chalcopyrite AlAgSe2 (I-42d); hybrid DFT (HSE06); calculated min. direct gap: 2.35 eV; calculated E_gap with SO coupling: 2.30 eV [experiment: band gap 2.55 eV (chalcopyrite), band gap 2.55 eV]
Zn3CdSe4 (P-43m); DFT (r2SCAN); calculated min. direct gap: 1.57 eV [experiment: Zn3CdSe4 (alloy, F-43m): band gap 2.46 eV (film, 15 K, photoluminescence)]